## Li2Cu2SiTe3Se in Pnma
HSE06 with spin-orbit coupling results
calculated band-gap energy: 1.41 eV

## Zn2GaSbN4 in Pc
DD-r2SCANH with spin-orbit coupling results
calculated band-gap energy: 2.25 eV

## trigonal CdPbCaF<sub>6</sub> in P-3m1
G0W0 with spin-orbit coupling results
calculated band-gap energy: 6.06 eV

## monoclinic MgY<sub>4</sub>S<sub>7</sub> in C2/m
HSE06 results
calculated band-gap energy: 1.78 eV

## orthorhombic CaNaSbTe<sub>3</sub> in Imm2
r2SCAN+rVV10 results
calculated band-gap energy: 0.17 eV

## monoclinic Ti<sub>19</sub>Zn<sub>10</sub>O<sub>48</sub> in C2
HSE06 results
calculated band-gap energy: 2.98 eV

## tetragonal In<sub>7</sub>Cd<sub>2</sub>Ag<sub>4</sub>Li<sub>6</sub>AsSe<sub>4</sub>S<sub>16</sub> in I-4
DD-r2SCANH with spin-orbit coupling results
calculated band-gap energy: 1.10 eV

## Cd3S2BrCl in P213
HSE06 results
calculated band-gap energy: 3.29 eV

## monoclinic Al<sub>3</sub>BeLiSi<sub>33</sub>C<sub>36</sub> in Cm
HSE06 results
calculated band-gap energy: 2.97 eV

## Y3AsS3 in I4132
HSE06 results
calculated band-gap energy: 1.35 eV

## monoclinic La<sub>2</sub>TeO<sub>6</sub> in P2<sub>1</sub>
HSE06 results
calculated band-gap energy: 4.86 eV
experiment: La2TeO6 (P212121): optical gap 4.3 eV (roughly, at an unstated temperature, from a diffuse-reflectance Tauc plot, on a powder)

## tetragonal SnAu<sub>2</sub>BaSe<sub>4</sub> in P-42<sub>1</sub>c
HSE06 results
calculated band-gap energy: 2.43 eV